Simulation summary

Experimentally, AgBiP2S6 (P-1) has a volume of 21.67 Å³/atom (293 K, diffraction). PBE predicts that AgBiP2S6 in P-1 (remark: it relaxed far from the starting structure) has an average volume per atom of 24.9 Å³ per atom.

revPBE predicts that Mg3Cd in P63/mmc has an average volume per atom of 22.6 Å³ per atom.

When B2S3 (P21/c) is measured, the volume is 20.04 Å³/atom (diffraction). revPBE predicts that boron trisulfide-I (remark: it relaxed far from the starting structure) has an average volume per atom of 41.9 Å³ per atom.

In experiments on Cs2SO4 (Pnma), the volume is 20.13 Å³/atom (diffraction). SCAN gives orthorhombic caesium sulphate an average volume per atom of 20.0 Å³ per atom.

Measurements on FeSO4·H2O (C2/c) find a volume of 10.10 Å³/atom (113 K, diffraction). BLYP predicts that szomolnokite (FeSO4·H2O) in C2/c has an average volume per atom of 11.1 Å³ per atom.

As measured, Pd(IO3)2 (Pbca) has a volume of 14.76 Å³/atom (293 K, diffraction). B3LYP gives palladium(II) iodate in Pbca an average volume per atom of 17.9 Å³ per atom.

HSEsol predicts that magnesium dibromide in P-3m1 has an average volume per atom of 27.8 Å³ per atom.

As measured, GaCoFe2 (Fm-3m) has a volume of 11.99 Å³/atom (diffraction). vdW-DF3-opt2 gives GaCoFe2 in F-43m an average volume per atom of 11.4 Å³ per atom.

When W2YbLiO8 (P2/c) is measured, the volume is 11.82 Å³/atom (diffraction). revPBE+D3 predicts that W2YbLiO8 in P2/c has an average volume per atom of 12.1 Å³ per atom.

Measurements on SmCsGeSe4 (P212121) find a volume of 31.04 Å³/atom (298 K, diffraction). vdW-DF2 gives SmCsGeSe4 in P212121 an average volume per atom of 34.8 Å³ per atom.

In the lab, Ag2CrO4 (Pnma) shows a volume of 13.99 Å³/atom (diffraction). optB88-vdW gives disilver chromate in Pnma an average volume per atom of 13.9 Å³ per atom.

r2SCAN+rVV10 gives ErSi2 in P6/mmm an average volume per atom of 18.3 Å³ per atom.